How well do first-principles methods describe double perovskite La2ZnTiO6?

### Volume
| source | value | notes |
|---|---|---|
| PBEsol | 12.17 Å³/atom | calculated |
| r2SCANh | 12.29 Å³/atom | calculated |
| MACE-MPA-0 (machine-learned potential) | 12.7 Å³/atom | calculated |
| PBE | 12.68 Å³/atom | calculated |
| HSEsol | 12 Å³/atom | calculated |
| r2SCAN | 12.36 Å³/atom | calculated |
| HSE06 | 12.33 Å³/atom | calculated |
| r2SCAN+rVV10 | 12.24 Å³/atom | calculated |
| experiment | 12.33 Å³/atom | diffraction |

### Band gap
| source | value | notes |
|---|---|---|
| PBE | 2.97 eV | calculated |
| GW (G0W0 from r2SCAN) | 5.00 eV | calculated |
| PBE0 | 5.44 eV | calculated |
| PBEsol | 2.94 eV | calculated |
| HSEsol | 4.71 eV | calculated |
| HSE06 | 4.69 eV | calculated |
| r2SCAN+rVV10 | 3.34 eV | calculated |
| PBEsol+U | 3.38 eV | calculated |
| r2SCAN | 3.36 eV | calculated |
| BEEF-vdW | 3.01 eV | calculated |
| r2SCANh | 4.34 eV | calculated |
| HSE12s | 5.13 eV | calculated |
| experiment | 3.9 eV | powder, diffuse reflectance |

### Static dielectric constant
| source | value | notes |
|---|---|---|
| HSE06 | 37.3 | calculated |
| r2SCAN | 38.7 | calculated |
| experiment | 30 | ceramic, microwave frequency, sol-gel powder |